DFT results

4H-stannic sulfide, substitutional selenium on the tin site, Se doping level: 5.56% | HSE06+D3 | theoretical widest gap near the Fermi level 2.074 eV | theoretical gap between filled and empty levels 2.074 eV; vs lab value: undoped SnS2 (4-layer polytype, P63mc): band gap 2.22 eV (optical absorption)
TlCr5Se8 (P-1) | r2SCAN meta-GGA | theoretical widest gap near the Fermi level 0.421 eV | theoretical gap between filled and empty levels 0.421 eV
In2GaAl3N6 (Pm), substitutional boron on the aluminum site (site 3 of 3), site fraction 1/6 | HSE06 hybrid DFT | theoretical widest gap near the Fermi level 2.663 eV | theoretical gap between filled and empty levels 2.663 eV
NaIn2GaI4 (P2/m), neutral sodium-site vacancy, 32 atoms per supercell | HSE06 hybrid DFT (remark: doubtful: the k-mesh, or the interpolation on it, may be too coarse) | theoretical widest gap near the Fermi level 1.460 eV
InAsS3, neutral sulfur-site vacancy (next to 1 As and 2 In) in a sheet, 20 atoms per supercell | DFT-LDA | theoretical widest gap near the Fermi level 0.825 eV | theoretical gap between filled and empty levels 0.825 eV
ordered PbSe0.5Te0.5 (P4/nmm), neutral antisite tellurium on the selenium sublattice, 32 atoms per supercell | r2SCAN meta-GGA | theoretical widest gap near the Fermi level 0.631 eV | theoretical gap between filled and empty levels 0.631 eV; vs lab value: undoped PbSe0.5Te0.5 (alloy, Fm-3m): band gap 0.3 eV (300 K, optical gap)
IrGeSe (P-1), neutral selenium-site vacancy, 36 atoms per supercell | HSE06 hybrid DFT | theoretical widest gap near the Fermi level 0.492 eV | theoretical gap between filled and empty levels 0.492 eV
ordered Sc0.4Al0.6N (Imm2), substitutional carbon on the nitrogen site (next to 4 Al), site fraction 1/25 | HSE06 hybrid DFT (remark: doubtful) | theoretical widest gap near the Fermi level 1.666 eV
H2MnOCl2 (Pnma), substitutional phosphorus on the oxygen site, P doping level: 25% | HSE06 hybrid DFT (remark: doubtful: the moment doesn't fit the electron count, so bands are partly filled on this k-mesh) | theoretical widest gap near the Fermi level 1.061 eV | theoretical gap between filled and empty levels 0.000 eV | net spin moment of the cell 19.67 μB | largest spin moment on one atom 4.584 μB
CaGa2As2O7 (R32), substitutional sulfur on the oxygen site (2-fold site), S doping level: 4.76% | HSE06 hybrid DFT | theoretical widest gap near the Fermi level 4.600 eV | theoretical gap between filled and empty levels 4.600 eV
LaHCl2 (P63/mmc) | HSE06+D3(BJ) | theoretical widest gap near the Fermi level 5.699 eV | theoretical gap between filled and empty levels 5.699 eV
Ga3Al4P7 (R3), neutral antisite phosphorus on the gallium sublattice, 28 atoms per supercell | mTASK | theoretical widest gap near the Fermi level 1.489 eV | theoretical gap between filled and empty levels 0.744 eV
monoclinic Y2O3 (C2/m) | HSE06 hybrid DFT | theoretical widest gap near the Fermi level 5.619 eV | theoretical gap between filled and empty levels 5.619 eV; vs lab value: Y2O3 (Ia-3): band gap 5.6 eV (approximate)
RbMg4Sb3 (R-3m) | HSE06 hybrid DFT | theoretical widest gap near the Fermi level 1.172 eV | theoretical gap between filled and empty levels 1.172 eV
Nb4Pt5Sn5 (I-4), neutral tin-site vacancy (4-fold site), 28 atoms per supercell | HSE06 hybrid DFT (remark: doubtful: a hybrid seldom loses a moment, so this one has probably kept a false state from its start) | theoretical widest gap near the Fermi level 0.448 eV | theoretical gap between filled and empty levels 0.000 eV | net spin moment of the cell 0.000 μB | largest spin moment on one atom 0.000 μB
Sc3In2AlN6 (P-3m1), O substituting for N (site 3 of 3), 1 in 18 | DFT (PBEsol) | theoretical widest gap near the Fermi level 1.501 eV | theoretical gap between filled and empty levels 0.000 eV
Mg2HgZn3S6 (Cm), substitutional gallium on the zinc site (site 3 of 3), site fraction 1/9 | HSE06 hybrid DFT | theoretical widest gap near the Fermi level 2.539 eV | theoretical gap between filled and empty levels 0.000 eV
PbO (plumbous oxide) (P4/nmm) | HSE06 hybrid DFT | theoretical widest gap near the Fermi level 2.009 eV | theoretical gap between filled and empty levels 2.009 eV; vs lab value: band gap 1.9 eV (tetragonal, indirect)
Rb4Au2SbBi (Amm2) | vdW-DF-C09 | theoretical widest gap near the Fermi level 0.960 eV | theoretical gap between filled and empty levels 0.960 eV
ordered GaTe0.125Se0.625S0.25 (Pm), neutral sulfur-site vacancy (site 2 of 2), 32 atoms per supercell | HSE06+D3(BJ) | theoretical widest gap near the Fermi level 0.817 eV | theoretical gap between filled and empty levels 0.817 eV
Tl6SI4 (P4/mnc), substitutional chlorine on the iodine site, site fraction 1/16 | HSE06 hybrid DFT | theoretical widest gap near the Fermi level 2.255 eV | theoretical gap between filled and empty levels 2.255 eV; vs lab value: undoped Tl6SI4 (P4/mnc): band gap 2.04 eV
paratellurite (tellurium(IV) oxide) | DSH | theoretical widest gap near the Fermi level 4.860 eV | theoretical gap between filled and empty levels 4.860 eV; vs lab value: optical gap 3.75 eV (α)
CaLu2O4 (Cmcm), substitutional antimony on the calcium site, site fraction 1/4 | HSE06 hybrid DFT | theoretical widest gap near the Fermi level 2.326 eV | theoretical gap between filled and empty levels 1.659 eV | net spin moment of the cell 1 μB | largest spin moment on one atom 0.178 μB
MgCdZn4Te6 (P3m1) | r2SCAN0 | theoretical widest gap near the Fermi level 2.853 eV | theoretical gap between filled and empty levels 2.853 eV
half-Heusler TiFeTe | MS-PBEl | theoretical widest gap near the Fermi level 1.312 eV | theoretical gap between filled and empty levels 1.312 eV
ordered K0.5Na0.5SnCl3 (R3) | r2SCAN meta-GGA | theoretical widest gap near the Fermi level 2.918 eV | theoretical gap between filled and empty levels 2.918 eV
β-YDS, substitutional sodium on the yttrium site, site fraction 1/6 | DSH | theoretical widest gap near the Fermi level 4.906 eV | theoretical gap between filled and empty levels 2.153 eV | net spin moment of the cell 2 μB | largest spin moment on one atom 0.719 μB
Ni3V2O8 (nickel orthovanadate) (Cmce), substitutional molybdenum on the vanadium site, site fraction 1/4 | HISS (remark: doubtful) | theoretical widest gap near the Fermi level 1.996 eV; vs lab value: undoped Ni3V2O8 (Kagome staircase, commensurate antiferromagnetic state, Cmce): band gap 2.35 eV (single crystal, 1.6 K, optical absorption)
MgCuP (F-43m) | HSE06 hybrid DFT | theoretical widest gap near the Fermi level 1.588 eV | theoretical gap between filled and empty levels 1.588 eV
SnGe2Si3N8 (R-3m), neutral Sn-on-Si antisite, 28-atom cell | HSE06 hybrid DFT | theoretical widest gap near the Fermi level 3.222 eV | theoretical gap between filled and empty levels 3.222 eV
ordered Cs0.5K0.5ZnAs (P-3m1), neutral native arsenic interstitial, 24 atoms per supercell | DFT (PBEsol) | theoretical widest gap near the Fermi level 0.496 eV | theoretical gap between filled and empty levels 0.000 eV
RbAg2PS2Se2 (C2) | DD-r2SCANH | theoretical widest gap near the Fermi level 2.281 eV | theoretical gap between filled and empty levels 2.281 eV